{"compound": "Ag3Al4CuLa2", "space_group": "P-4m2", "system": "neutral La-on-Al antisite (La_Al) (site 1 of 3), 40-atom simulation cell", "method": "DFT-HSE06", "density of states within about 0.4 eV of the Fermi level [states/eV per atom]": 0.488}
{"compound": "SeZn4Zr3", "space_group": "I4/mcm", "system": "Fe at the Zn position (Fe_Zn), site fraction 1/16", "method": "DFT-HSE06", "density of states within about 0.4 eV of the Fermi level [states/eV per atom]": 0.392, "spin polarisation near the Fermi level [%]": -3.17, "largest spin moment on one atom [μB]": 2.950}
{"compound": "CrRu2Zn", "space_group": "P4/mmm", "method": "r2SCAN-L", "density of states within about 0.4 eV of the Fermi level [states/eV per atom]": 0.877}
{"compound": "Hf6MnVN2", "space_group": "Amm2", "method": "DFT-r2SCAN", "density of states within about 0.4 eV of the Fermi level [states/eV per atom]": 0.580, "spin polarisation near the Fermi level [%]": -14.18, "shear modulus (Hill average) [GPa]": 89.97, "Young's modulus (Hill average) [GPa]": 224.2, "largest spin moment on one atom [μB]": 3.667, "Poisson's ratio (Hill average)": 0.246}
{"compound": "CaCuSn", "space_group": "Pnma", "method": "DFT-r2SCAN", "density of states within about 0.4 eV of the Fermi level [states/eV per atom]": 0.399}
{"compound": "Mo2P3", "space_group": "P-6m2", "system": "As substituting for P (6-fold site), 1 in 21", "method": "DFT-HSE06", "density of states within about 0.4 eV of the Fermi level [states/eV per atom]": 0.157}
{"compound": "YPd2Al", "space_group": "P63/mmc", "system": "Ni substituting for Al, 1 in 8", "method": "SOGGA", "density of states within about 0.4 eV of the Fermi level [states/eV per atom]": 0.548}
{"compound": "rock-salt chromium(III) nitride", "space_group": "Fm-3m", "method": "DFT-PBEsol", "remark": "not the ground state", "density of states within about 0.4 eV of the Fermi level [states/eV per atom]": 1.009, "spin polarisation near the Fermi level [%]": 48.97, "largest spin moment on one atom [μB]": 1.781, "lab value": "ordered moment = 2.4 μB (for Cr, in the orthorhombic phase below the Néel point, by neutron diffraction)"}
{"compound": "rock-salt ScN", "space_group": "Fm-3m", "system": "Hf substituting for Sc, 3.7% Hf", "method": "DFT-PBEsol", "density of states within about 0.4 eV of the Fermi level [states/eV per atom]": 0.060}
{"compound": "TiFeNiAl", "space_group": "F-43m", "system": "neutral Fe-on-Ti antisite, 32-atom cell", "method": "DFT-PBEsol", "density of states within about 0.4 eV of the Fermi level [states/eV per atom]": 0.721, "spin polarisation near the Fermi level [%]": 3.92, "net spin moment of the cell [μB]": 7.451, "largest spin moment on one atom [μB]": 2.558}
{"compound": "GaN2Zr3", "space_group": "P63/mmc", "system": "P at the N position (P_N), site fraction 1/12", "method": "DFT-PBEsol", "density of states within about 0.4 eV of the Fermi level [states/eV per atom]": 0.425}
{"compound": "AgGe4La2Pt3", "space_group": "C222", "system": "Ga at the Ge position (Ga_Ge) (site 3 of 3), site fraction 1/12", "method": "DFT-r2SCAN", "density of states within about 0.4 eV of the Fermi level [states/eV per atom]": 0.443}
{"compound": "Au3Bi2Sn", "space_group": "Fmmm", "method": "DFT-PBEsol", "density of states within about 0.4 eV of the Fermi level [states/eV per atom]": 0.448}
{"compound": "CoGaNiTi", "space_group": "F-43m", "system": "Hf at the Ti position (Hf_Ti), site fraction 1/8", "method": "DFT-PBEsol", "density of states within about 0.4 eV of the Fermi level [states/eV per atom]": 0.874, "spin polarisation near the Fermi level [%]": -1.75, "net spin moment of the cell [μB]": 1.318, "largest spin moment on one atom [μB]": 0.181}
{"compound": "La2RuIr3", "space_group": "P63/mmc", "method": "optPBE-vdW", "density of states within about 0.4 eV of the Fermi level [states/eV per atom]": 0.800}
{"compound": "Al6Y", "space_group": "P4/nbm", "system": "La at the Y position (La_Y), site fraction 1/4", "method": "HISS", "density of states within about 0.4 eV of the Fermi level [states/eV per atom]": 0.197}
{"compound": "BiCPbSc4", "space_group": "Cmcm", "method": "r2SCAN+rVV10+SOC", "density of states within about 0.4 eV of the Fermi level [states/eV per atom]": 0.606}
{"compound": "Ca2IrPd3Sn4", "space_group": "P-4m2", "system": "Pb at the Sn position (Pb_Sn) (site 1 of 3), site fraction 1/16", "method": "DFT-r2SCAN", "density of states within about 0.4 eV of the Fermi level [states/eV per atom]": 0.441}
{"compound": "AsSbSc2", "space_group": "P63/mmc", "system": "neutral interstitial Li atom (Li_i), 32-atom simulation cell", "method": "r2SCAN+SOC", "density of states within about 0.4 eV of the Fermi level [states/eV per atom]": 0.293}
{"compound": "Ag2Cu3Al8", "space_group": "Cmmm", "system": "neutral Ag-on-Cu antisite (14-fold site), 26-atom cell", "method": "DFT-HSE06", "density of states within about 0.4 eV of the Fermi level [states/eV per atom]": 0.217}
{"compound": "AlCuScZn", "space_group": "F-43m", "system": "neutral Sc-on-Zn antisite (Sc_Zn), 32-atom simulation cell", "method": "DFT-PBEsol", "density of states within about 0.4 eV of the Fermi level [states/eV per atom]": 0.398}
{"compound": "S7TaTeW3", "space_group": "P1", "system": "neutral vacancy on the S sublattice (V_S) (site 4 of 7), 24-atom simulation cell", "method": "r2SCAN+D3(BJ)", "density of states within about 0.4 eV of the Fermi level [states/eV per atom]": 0.165}
{"compound": "Co3Ni2Si9Zn", "space_group": "C2/c", "system": "distant dopant pair", "method": "DFT-r2SCAN", "density of states within about 0.4 eV of the Fermi level [states/eV per atom]": 0.301}
{"compound": "InZn12", "space_group": "I4/mmm", "system": "Ga at the Zn position (Ga_Zn) (site 3 of 3), doped with 8.33% gallium", "method": "BLYP", "density of states within about 0.4 eV of the Fermi level [states/eV per atom]": 0.310}
{"compound": "D019 Co3W", "method": "DFT-r2SCAN", "density of states within about 0.4 eV of the Fermi level [states/eV per atom]": 0.600, "spin polarisation near the Fermi level [%]": -1.47, "largest spin moment on one atom [μB]": 0.745}
{"compound": "MgRh4ZnGa2", "space_group": "P4/mmm", "system": "neutral Ga vacancy (site 2 of 2), 32-atom cell", "method": "AM05", "density of states within about 0.4 eV of the Fermi level [states/eV per atom]": 0.515}
{"compound": "AgPt2Y5", "space_group": "I4/mcm", "method": "optB88-vdW", "density of states within about 0.4 eV of the Fermi level [states/eV per atom]": 1.071}
{"compound": "InPd", "space_group": "C2/m", "system": "Pb at the In position (Pb_In) (next to 5 In and 6 Pd), site fraction 1/15", "method": "DFT-PBEsol", "density of states within about 0.4 eV of the Fermi level [states/eV per atom]": 0.368}
{"compound": "C3Nb3Ta2Ti", "space_group": "R3", "method": "DFT-PBEsol", "density of states within about 0.4 eV of the Fermi level [states/eV per atom]": 0.568}
{"compound": "Bi3La3SbY", "space_group": "Amm2", "method": "DFT-PBEsol", "density of states within about 0.4 eV of the Fermi level [states/eV per atom]": 0.200, "energy of mixing from La3YSb4 and La3YBi4 in the Cmmm structure [meV/atom]": 2.024}
{"compound": "BiCaCu", "space_group": "P4/nmm", "system": "Sn at the Bi position (Sn_Bi), site fraction 1/8", "method": "HSEsol", "density of states within about 0.4 eV of the Fermi level [states/eV per atom]": 0.119}
{"compound": "Pd3PtSr2", "space_group": "R-3m", "system": "Zn at the Pt position (Zn_Pt), site fraction 1/4", "method": "DFT-PBEsol", "density of states within about 0.4 eV of the Fermi level [states/eV per atom]": 0.468}